DFT results

crystal; space group; system; functional; result; observed
Hf₃TiN₄; Pm3̄m, cubic; -; r2SCAN; bulk resistivity at room temperature 22.5 micro-ohm cm; -
wurtzite ZnS; P63mc; at 5 GPa; PBEsol; K0 100 GPa; ZnS (P63mc) at ambient pressure: bulk modulus 76.4 GPa (single crystal)
Zn₃CdS₄; P4̄3m, cubic; -; PBE; excess enthalpy over a mechanical mixture of F4̄3m ZnS and F4̄3m CdS 14.74 meV atom⁻¹; -
D022 vanadium trialuminide; -; ε_biax = +3% in the (001) plane; PW91; cell volume per atom 15.6 Å³/atom; -